Calculated properties

We ran DD-r2SCANH on ZnSrO2 (space group Pnma, orthorhombic) and found that its calculated Eg is 5.02 eV. In the lab, ZnSrO2 (Pnma) shows a band gap of 3.95 eV (nanostructure, optical absorption edge).
We ran hybrid DFT (HSE06) on ordered Ga0.25Al0.75As (space group P3m1, trigonal) and found that its calculated direct gap Eg,dir is 1.977 eV. As measured, Ga0.25Al0.75As (alloy, F-43m) has a smallest direct gap of 2.42 eV (300 K, Schottky barrier photoresponse).
We ran DFT (PBEsol) on SnPb3O6 (space group R-3, rhombohedral) and found that its hole conductivity effective mass (directional harmonic mean) is 1.563 m_e, its shear modulus (VRH average) is 50.25 GPa, its VRH Young's modulus is 130.0 GPa, its elastic tensor component C11 is 190.4 GPa and its elastic tensor component C12 is 97.72 GPa.
We ran DFT (r2SCAN) on InAuZr (space group Cmcm, orthorhombic) and found that its mass density is 10.93 g/cc, its average nearest-neighbour interatomic distance is 2.895 angstrom, its a-axis length is 4.543 angstrom, its cell parameter along the b axis is 12.20 angstrom, its cell length c is 4.417 angstrom and its minimum pair distance r_min around Au sites is 2.891 angstrom.